Calculated properties

compound & space group & case & theory & atomic volume [Å³/atom] & experiment \\
\hline
Cs2WBr3I3 & R3m, No. 160 & - & SevenNet-l3i5 (machine-learned potential) & 41.6 & - \\
CoSO4 & Cmcm & -2.4% biaxial strain in the (100) plane & DFT-PBE & 11.2 & unstrained CoSO4 (Pnma): volume = 11.45 Å³/atom (diffraction) \\